DFT results

With optPBE-vdW, we obtain for Cd₅HgS₃Se₂Te [Cm, #8] (-0.8% (001) biaxial strain) a computed minimum direct band gap of 0.154 eV.
With DD-PBE0, we obtain for C2H3AgClN [P21/m] a strong-absorption onset (α = 10 μm⁻¹) of 5.998 eV, a reflectivity at 589 nm of 7.310 %, a real part of the complex refractive index at 589 nm of 1.741, an imaginary refractive index (589 nm) of 0.000, a real part of the complex refractive index at 193 nm of 2.097 and an imaginary refractive index (193 nm) of 0.406.
Calculations on C₈H₂₈F₁₀N₄O₂Ti₂ [P2₁/c, #14] with HSE06 (remark: not the ground state) yield a computed minimum direct band gap of 2.231 eV and a highest spin moment of any atom of 0.000 Bohr magnetons.
Calculations on HfTe₂ [P6₃mc, #186] (+1.6% (0001) biaxial strain) with HSE06+D3(BJ) yield a computed minimum direct band gap of 1.135 eV.
Calculations on CoFe₃ [Immm, #71] (+1.5% (010) biaxial strain) with MEAM (force field) yield an E_strain of 5.929 meV per atom and a half-trace of the in-plane stress tensor (compression negative) of 5.269 GPa.
With HSE06, we obtain for CuGa₂Zn [Cmcm, #63] (-2% (010) biaxial strain) a volume per atom of 15.5 Å3/atom.
Calculations on La2TaNbO8 [Pnc2] (at 12 GPa) with PBEsol yield a volume per atom of 13.2 Å3/atom.
Calculations on Ba4W2SO7 [C2/m] with PBEsol yield a computed VBM–CBM gap of 0.00 eV.
With PET-OMat-S (machine-learned potential), we obtain for HfN₂W₃ [P4mm, #99] a C44 of 121.6 GPa, a Poisson's ratio from the Hill-averaged bulk and shear moduli of 0.301, a polycrystalline longitudinal sound velocity of 5.318 km/s, a speed of sound (shear waves, polycrystal) of 2.838 km/s and a Debye temperature ΘD from the average sound velocity of 403.8 K.
Calculations on chalcopyrite CdSiAs2 [I-42d] (+2% uniaxial strain along [001]) with r²SCAN yield a me* of 0.07 m₀.
Calculations on H₆Li₂Pt [Fm3̄m, #225] (under uniaxial strain of -1% in the [110] direction) with HSE06 yield a computed minimum direct band gap of 5.570 eV, an E_strain of 0.233 meV per atom and a uniaxial stress (tension positive) of -0.669 GPa.
Calculations on ZrTa2Ti3Sn3 [Amm2] with optB88-vdW yield a ΔEf of -0.03 eV atom⁻¹.
Calculations on PtS₂Se₄Zr₂ [P3m1, #156] with HSE06+D3(BJ) yield a computed VBM–CBM gap of 0.72 eV.
Calculations on AlC₂OTi₄ [P6̄m2, #187] with MACE-MPA-0 (machine-learned potential) yield a Hill-averaged shear modulus GH of 88.24 GPa, an E_Hill of 221.0 GPa, a C11 of 290.3 GPa, a C12 of 88.65 GPa, a C13 of 72.50 GPa and a C33 of 291.4 GPa.
With PBEsol+SOC, we obtain for LiPt₈ [I4/mmm, #139] a density of states within about 0.2 eV of the Fermi energy of 1.047 states/eV per atom.
With MACE-MPA-0+D3(BJ) (machine-learned potential), we obtain for Nb2Re2S7Te [Pm] (+0.5% uniaxial strain along [010]) a volume per atom of 18.9 Å3/atom.
Calculations on C₁₆H₄Cl₄N₄ [P1̄, #2] (+1% (001) biaxial strain, out-of-plane dimension fixed) with HSE06+D3(BJ) yield a computed minimum direct band gap of 2.386 eV, a directionally averaged hole effective mass (harmonic mean) of 1.439 m₀, an E_strain of 0.252 meV per atom and a half-trace of the in-plane stress tensor (compression negative) of 0.295 GPa.
Calculations on Y2Zr6SO [Fm-3m] with SevenNet-0 (machine-learned potential) yield a compression modulus of 104 GPa.
Calculations on HfS₃ [P2₁/m, #11] with GLLB-SC yield a computed minimum direct band gap of 2.084 eV. In experiments on HfS3 (monoclinic ZrSe3-type, P21/m), the smallest direct gap is 2.3 eV (nanostructure, UV-vis-NIR absorption).
With PBEsol, we obtain for Cu₂InNaSe₄Ti [P4̄2m, #111] (remark: doubtful) a directionally averaged hole effective mass (harmonic mean) of 0.781 m₀.
Calculations on O₆PPdSr [P312, #149] with SevenNet-0 (machine-learned potential) yield a ΔEf of -1.61 eV atom⁻¹.
Calculations on CuAgB2Se4 [I-4] with PBEsol yield a volume per atom of 17.6 Å3/atom.
With r²SCAN, we obtain for Ru₂Sc₃Zn₄ [C2/m, #12] a mean radius of the first coordination shell around the scandium site of 2.933 angstrom.
Calculations on PbSeSnTe [P4mm, #99] with rSCAN (remark: doubtful: it includes the strain energy of another functional's geometry) yield a ΔEf of -0.44 eV atom⁻¹.
Calculations on In4BiAs2Sb [C222] (C222 order) with PBE0 (remark: doubtful: the k-mesh, or the interpolation on it, may be too coarse) yield a computed VBM–CBM gap of 0.59 eV.
With rev-vdW-DF2, we obtain for HgS₂Zn [P2₁/m, #11] a computed VBM–CBM gap of 0.70 eV.
Calculations on BaYCuS3 [Cmcm] with MACE-MPA-0 (machine-learned potential) yield a volume per atom of 23.4 Å3/atom.
Calculations on O₅TaV [Pmc2₁, #26] (+3% (001) biaxial strain) with LAK yield a me* of 1.68 m₀.
Calculations on InLi₂Ni [F4̄3m, #216] with WC yield a density of states within about 0.2 eV of the Fermi energy of 0.463 states/eV per atom and a mean carrier speed at the Fermi energy of 6.798 10⁵ m/s.
Calculations on GeMn₂Si [P2₁, #4] (+1.6% (001) biaxial strain) with r²SCAN yield a total magnetic moment per atom of 1.10 μB/atom. Measurements on unstrained MnSi0.5Ge0.5 (alloy, B20 cubic chiral, P213) find a saturation moment per atom of 0.5 μB (high-field magnetization).
Calculations on Al₆Ni₅ [Immm, #71] (+2% (001) biaxial strain) with vdW-DF-cx yield a density of states within about 0.4 eV of the Fermi energy of 0.402 states/eV per atom.
Calculations on antifluorite Cl₆K₂Re (under uniaxial strain of -1.5% in the [001] direction) with TASK (remark: not the ground state) yield a highest spin moment of any atom of 2.466 Bohr magnetons. When unstrained Cl6K2Re (Fm-3m) is measured, the ordered moment is 2.6 μB (for Re, neutron diffraction).